{"compound": "PdAgZnIn", "space_group": "F-43m", "method": "DFT-HSE06", "C44 [GPa]": 48.43, "VRH Poisson's ratio": 0.399}
{"compound": "Pt5AgP", "space_group": "P4/mmm", "method": "DFT (LDA)", "electronic DOS in a window of about ±0.2 eV centered on the Fermi energy [states/eV per atom]": 0.748}
{"compound": "MgCd4S3Te2", "space_group": "R3m", "system": "uniaxial strain ∥ [0001]: -3%", "method": "DFT-PBEsol", "elastic strain energy [meV atom⁻¹]": 4.880, "uniaxial stress (tension positive) [GPa]": -1.714}
{"compound": "CsSnI2Br perovskite", "space_group": "P4/mmm", "method": "MACE-MPA-0 (machine-learned potential)", "formation energy [eV/atom]": -1.20}
{"compound": "CrPd2", "space_group": "P2_1/m", "method": "DFT-PBEsol", "magnetic moment [μB per atom]": 0.00}
{"compound": "TiTaIrNi5", "space_group": "Pmm2", "method": "DFT-r2SCAN", "theoretical density [g/cm³]": 12.10, "average nearest-neighbor distance ⟨dNN⟩ [Å]": 2.551, "length of lattice vector a [Å]": 3.649, "b lattice parameter [Å]": 3.712, "c lattice constant [Å]": 7.242, "average distance from the Ni site to its 12 nearest neighbors [Å]": 2.585}
{"compound": "C4H3OsO4P", "space_group": "Cc", "system": "in the unit cell of C4H3FeO4P", "method": "r2SCAN+rVV10", "effective mass of electrons [m_0]": 2.70}
{"compound": "Ruddlesden-Popper strontium orthostannate", "space_group": "I4/mmm", "system": "at 3 GPa", "method": "DFT-HSE06", "calculated smallest direct gap [eV]": 5.139, "50th-percentile optical transition energy [eV]": 11.16, "experiment": "Sr2SnO4 (Cmce) at ambient pressure: optical gap = 4.6 eV (roughly, at an unstated temperature, by optical absorption)"}
{"compound": "Ca2FeO3Cl", "space_group": "P4/nmm", "system": "-1% biaxial strain parallel to (001)", "method": "DFT-r2SCAN", "length of lattice vector a [Å]": 3.797, "c lattice constant [Å]": 13.89, "theoretical density [g/cm³]": 3.639, "average nearest-neighbor distance ⟨dNN⟩ [Å]": 2.176, "minimum first-shell coordination distance d_min of O [Å]": 1.890, "longest O–X distance (X = first-shell neighbor) [Å]": 1.928, "experiment": "unstrained Ca2FeO3Cl (P4/nmm): a = 3.848, c = 13.65 Å (diffraction)"}
{"compound": "MgZn3SeSTe2", "space_group": "Cm", "method": "DFT-HSE06", "calculated smallest direct gap [eV]": 2.285}
{"compound": "Mn3CoGa4", "space_group": "P4/mmm", "system": "+2% biaxial strain parallel to (110)", "method": "DFT-PBEsol", "length of lattice vector a [Å]": 2.723, "c lattice constant [Å]": 13.89, "theoretical density [g/cm³]": 8.109, "average nearest-neighbor distance ⟨dNN⟩ [Å]": 2.546, "minimum first-shell coordination distance d_min of Ga [Å]": 2.455, "longest Ga–X distance (X = first-shell neighbor) [Å]": 2.723}
{"compound": "TiRuRhB", "space_group": "F-43m", "method": "DFT-PBEsol", "softest optical mode frequency at q = 0 (negative if unstable) [1/cm]": 138.9}
{"compound": "bcc antimony", "system": "at 4 GPa", "method": "DFT-HSE06", "calculated E_gap [eV]": 0.00, "experiment": "Sb (amorphous) at ambient pressure: band gap = 0.1 eV"}
{"compound": "B2 MnRh", "method": "DFT-PBEsol", "theoretical density [g/cm³]": 9.824, "average nearest-neighbor distance ⟨dNN⟩ [Å]": 2.588, "length of lattice vector a [Å]": 2.988, "average distance from the Mn site to its 8 nearest neighbors [Å]": 2.588, "experiment": "a = 3.044 Å (β, CsCl type)"}
{"compound": "silver aluminate", "space_group": "P6_3/mmc", "system": "-1.2% biaxial strain parallel to (11-20)", "method": "HSE06+BSE", "50th-percentile optical transition energy [eV]": 5.485}
{"compound": "CeNF", "space_group": "R-3m", "system": "on the lattice of ThNF", "method": "SevenNet-0 (machine-learned potential)", "compression modulus [GPa]": 41}